formula & space group & case & method & remark & result & expt. \\
\hline
ordered Ga$_{0.25}$Al$_{0.75}$Sb$_{0.25}$As$_{0.75}$ & P3m1 & +2.4% biaxial strain in the (0001) plane & HSE06 & - & cell parameter a 4.187 Å; cell parameter along the c axis 13.36 Å; calculated density 4.069 g cm⁻³; mean distance to the closest neighbouring atom 2.500 Å; shortest center-to-vertex distance in the As coordination polyhedron 2.472 Å; longest As–neighbour distance in the first coordination sphere 2.539 Å & - \\
2H-copper aluminum oxide & - & - & HSE06 & - & calculated band gap 3.48 eV & - \\
CsKS & Pnma & on the lattice of RbKS & PBEsol & - & Debye temperature derived from elastic moduli 185.7 K & - \\
Tl$_2$VCl$_5$Br & I4mm & - & PET-OMat-S (machine-learned potential) & - & formation energy -1.25 eV atom⁻¹ & - \\
K2NaTiOF5 & I4mm & - & LDA+U & - & calculated band gap 4.65 eV & - \\
ordered In$_{0.75}$Ga$_{0.25}$Sb & R$\bar{3}$m & - & PBEsol & - & formation energy 0.02 eV atom⁻¹ & - \\
PdAuGa$_2$ & P4/mmm & - & r²SCAN & - & calculated density 11.72 g cm⁻³; mean distance to the closest neighbouring atom 2.703 Å; Au-site bond length averaged over the 14 nearest neighbours 2.946 Å & - \\
AlPd$_3$ & Pm$\bar{3}$m & - & RPA@PBEsol & doubtful: it includes the strain energy of another functional's geometry & formation energy -0.64 eV atom⁻¹ & - \\
Cs$_2$CuIrI$_6$ & Fm$\bar{3}$m & - & HSE03 & - & calculated minimum vertical band gap 0.598 eV & - \\
Rb$_2$CoF$_6$ & Fm$\bar{3}$m & -2.4% uniaxial strain along [001] & r2SCAN+rVV10 & - & volume per atom 16.1 Å^3/atom & unstrained Rb2CoF6 (Fm-3m): volume = 16.82 Å³/atom (diffraction) \\
Zr2FeGaC & P4/mmm & - & r²SCAN & not the ground state & volume per atom 15.8 Å^3/atom & - \\
CsGdSe$_2$ & P6$_3$/mmc & on the lattice of CsGdS2 & PBEsol & - & largest single-site spin moment (m$_{max}$) 6.775 μ_B & - \\